Calculations on Cd6ZnSe7 in R3m (on the lattice of Cd6ZnS7) with B3LYP+SOC yield a theoretical direct gap Eg,dir of 1.927 eV.
Calculations on GePb2SiC3Sn in P1 with PET-OMat-S (machine-learned potential) yield a ΔHf of 0.83 eV per atom.
Calculations on NbIr3 in P63/mmc (on the lattice of WIr3) with r²SCAN yield a mean nearest-neighbor separation of 2.706 Å and a mean distance between the niobium site and the 12 closest atoms of 2.741 Å.
Calculations on r-boron nitride in R3m ((0001) plane strained biaxially by -1%) with HSE yield a theoretical band-gap energy of 5.42 eV. When unstrained BN (3-layer polytype, R3m) is measured, the optical gap is 5.95 eV (8 K, micro-photoluminescence).
Calculations on the Hf-Bi compound HfBi2 in P4/nmm with GGA-PBEsol yield a minimum optical phonon frequency ω_min at the Γ point (imaginary modes negative) of 48.18 1/cm.
Calculations on the Sc-Au-Cu compound Sc2Au3Cu in P4mm with r²SCAN yield a mean density of states in a window of roughly ±0.4 eV centred on EF of 0.330 states/eV per atom and an ω_max(Γ) of the simulation cell of 252.3 1/cm.
Calculations on F2 Li1 Mn3 S4 in P-3m1 (under uniaxial strain of +1% in the [11-20] direction) with r2SCAN+rVV10 yield a mean density of states in a window of roughly ±0.2 eV centred on EF of 0.264 states/eV per atom, a spin polarisation in the vicinity of the Fermi level of 94.09 %, a largest local spin magnetic moment μ_spin of 4.155 Bohr magnetons, an E(ε) − E(0) of 0.406 meV per atom and a uniaxial stress σ (positive in tension) of 0.866 GPa.
With rigid-ion Morse (force field), we obtain for zinc oxide in P4_2/mnm (under uniaxial strain of +2.4% in the [001] direction) an E(ε) − E(0) of 2.074 meV per atom and a uniaxial stress σ (positive in tension) of 2.262 GPa.